{"formula": "YScC", "sg": "P2/m", "case": "+1.6% uniaxial strain along [010]", "xc": "hybrid DFT (HSE06)", "mean atomic volume [A^3/atom]": 20.5}
{"formula": "marcasite-type RuAs2", "sg": "Pnnm", "case": "+2% uniaxial strain along [001]", "xc": "DFT (r2SCAN)", "mean atomic volume [A^3/atom]": 17.1, "observed": "unstrained RuAs2 (Pnnm): volume 16.61 Å³/atom (diffraction)"}
{"formula": "K₃NaS₂", "sg": "P-4m2, no. 115", "xc": "DFT (r2SCAN)", "remark": "doubtful: two programs disagree under PBEsol", "hole eff. mass (directional harmonic avg.) [mₑ]": 3.409}
{"formula": "cubic Laves phase NdIr₂", "xc": "PBEsol+SOC", "density of states within about 0.2 eV of the Fermi energy [states/eV per atom]": 2.239, "maximum spin magnetic moment on a single atom [μB]": 2.915, "highest atom-resolved orbital moment mL in absolute value [μB]": 2.036}
{"formula": "KNaSr₂Br₆", "sg": "R3, no. 146", "xc": "DFT (r2SCAN)", "remark": "doubtful", "hole eff. mass (directional harmonic avg.) [mₑ]": 1.368}
{"formula": "MgHgZn2S4", "sg": "P3m1", "xc": "DFT (PBEsol)", "ΔHf [eV per atom]": -0.79}
{"formula": "chalcopyrite copper indium sulfide", "sg": "I-42d, no. 122", "case": "biaxially strained by +1% in the (001) plane", "xc": "evGW0@r2SCAN", "calculated direct band gap [eV]": 0.481, "observed": "unstrained CuInS2 (I-42d): band gap 1.5 eV (optical absorption and thermoreflectance)"}
{"formula": "LiNbO3-type ZnSnO3", "sg": "R3c", "case": "+1% biaxial strain in the (11-20) plane", "xc": "DFT (r2SCAN)", "static dielectric constant ε0": 16.4}
{"formula": "tetragonal bismuth oxybromide", "xc": "DFT (PBEsol)", "density [g/cc]": 7.996, "avg. NN distance rNN [Å]": 2.602, "a [Å]": 3.905, "unit cell dimension c [Å]": 8.304, "average Bi-site bond length (4 nearest neighbors) [Å]": 2.321, "observed": "density 8.082 g/cm³ (tetragonal, 288 K), a = 3.926, c = 8.103 Å (PbFCl type, 298 K)"}
{"formula": "B20 PtAl", "case": "biaxially strained by -1.6% in the (111) plane", "xc": "EAM (force field)", "remark": "without LO-TO splitting", "highest optical phonon frequency at Γ [cm^-1]": 314}
{"formula": "EuPtSn₂Si", "sg": "I4mm, no. 107", "xc": "hybrid DFT (HSE06)", "calculated energy gap [eV]": 0.00}
{"formula": "KRbO₂", "sg": "Imm2, no. 44", "xc": "DFT (PBEsol)", "mean atomic volume [A^3/atom]": 20.3}
{"formula": "Cd₅PbS₄Se₂", "sg": "P3m1, no. 156", "xc": "DFT (PBEsol)", "mean atomic volume [A^3/atom]": 27.3}
{"formula": "InAl2As3", "sg": "I-4m2", "case": "on the lattice of InAl2P3", "xc": "TASK", "calculated energy gap [eV]": 2.19}
{"formula": "MoFeCoSi", "sg": "F-43m, no. 216", "xc": "DFT (PBEsol)", "Debye temperature derived from elastic moduli [K]": 450.1}
{"formula": "CsZnGaF6", "sg": "P312", "xc": "DFT-LDA", "mean atomic volume [A^3/atom]": 16.7}